First-principles data

vdW-DF-cx predicts that manganese(II) oxide in Cmc2₁, #36 (-2% biaxial strain in the (001) plane) has a largest local magnetic moment (spin contribution) of 4.157 μ_B. As measured, unstrained MnO (rhombohedrally distorted rocksalt, antiferromagnetic, Fm-3m) has an ordered moment of 4.55 μB (for Mn, 7.7 K, neutron powder diffraction). optB86b-vdW+U gives ErAgS₂ in R3̄m, #166 (on the lattice of KErS2) a largest local magnetic moment (spin contribution) of 2.915 μ_B. HSE12s gives NdHI₂ in P6₃/mmc, #194 a largest local magnetic moment (spin contribution) of 2.863 μ_B. AK13 predicts that Cs2KCuF6 in Fm-3m (-2.4% biaxial strain in the (111) plane) has a largest local magnetic moment (spin contribution) of 1.122 μ_B. r2SCAN-L predicts that V3Cr in Fm-3m (on the lattice of V3Mo) (remark: doubtful) has a largest local magnetic moment (spin contribution) of 0.573 μ_B. MS1 predicts that BiCuMgK₃O₆ in C2, #5 has a largest local magnetic moment (spin contribution) of 0.682 μ_B. TASK gives Na3MnH6 in R-3 (-1.2% biaxial strain in the (11-20) plane) a largest local magnetic moment (spin contribution) of 3.693 μ_B. MS-B86bl gives MnLiCsTe₂ in I4̄m2, #119 (-1.6% biaxial strain in the (001) plane) (remark: not the ground state) a largest local magnetic moment (spin contribution) of 4.395 μ_B, a strain energy per atom of 2.681 meV atom⁻¹ and an average in-plane stress (tensile positive) of -0.659 GPa. r²SCAN predicts that 3R-cuprous ferrite has a largest local magnetic moment (spin contribution) of 4.042 μ_B. When it is measured, the ordered moment is 4.4 μB (for Fe, by neutron diffraction). mBJ predicts that AlCoMn₂ in F4̄3m, #216 (-1% uniaxial strain along [001]) has a largest local magnetic moment (spin contribution) of 3.318 μ_B. AM05 gives GaOsCl₆ in R3̄m, #166 (remark: not the ground state) a largest local magnetic moment (spin contribution) of 0.737 μ_B. HISS gives CuCs₃F₆ in P1̄, #2 (at 6 GPa) a largest local magnetic moment (spin contribution) of 1.355 μ_B. PBEsol+U predicts that VMg₃O₄ in P2/c, #13 has a largest local magnetic moment (spin contribution) of 2.638 μ_B. HISS gives gadolinium scandate in Pnma, #62 a largest local magnetic moment (spin contribution) of 6.927 μ_B. r2SCAN+rVV10 gives ordered FrMnBr₀.₅Cl₂.₅ in Amm2, #38 (+2.4% uniaxial strain along [100]) (remark: not the ground state) a largest local magnetic moment (spin contribution) of 4.556 μ_B, a strain energy per atom of 2.655 meV atom⁻¹ and a σ_uniaxial (tensile > 0) of 1.191 GPa. PBEsol+SOC gives MnAg₂SiS₃Se in Cm, #8 a largest local magnetic moment (spin contribution) of 4.252 μ_B and a largest absolute orbital contribution to an atom's magnetic moment of 0.004 μ_B. AM05+U predicts that CuCrO2 in Cmcm (at 4.5 GPa) has a largest local magnetic moment (spin contribution) of 2.921 μ_B. Measurements on CuCrO2 (R-3m) find an ordered moment of 2.8 μB (for Cr, give or take 0.2, the largest moment of an elliptical helix, at 5 K, by neutron diffraction, on a single crystal). PBEsol+U predicts that KLa2FeO6 in R-3 has a largest local magnetic moment (spin contribution) of 2.890 μ_B. OFR2 gives NiMgO₂ in I4₁/amd, #141 (+2% biaxial strain in the (001) plane) (remark: not the ground state) a largest local magnetic moment (spin contribution) of 1.619 μ_B. HISS gives Zn₃MnTe₄ in P4̄2m, #111 a largest local magnetic moment (spin contribution) of 4.661 μ_B. B1WC predicts that VAlGaInAs₄ in Pm, #6 has a largest local magnetic moment (spin contribution) of 1.971 μ_B. r²SCAN predicts that PtCoF₆ in R3̄, #148 (-1.6% biaxial strain in the (10-10) plane) has a largest local magnetic moment (spin contribution) of 2.684 μ_B, a strain energy per atom of 1.682 meV atom⁻¹ and an average in-plane stress (tensile positive) of -1.363 GPa. HSE06 gives LiFeF6 in R-3 (+5.4% shear strain between [0001] and [11-20]) a largest local magnetic moment (spin contribution) of 2.594 μ_B, a strain energy per atom of 1.766 meV atom⁻¹ and a shear stress σs of 0.863 GPa. r²SCAN gives molybdenum tribromide in C2/m, #12 a largest local magnetic moment (spin contribution) of 2.312 μ_B.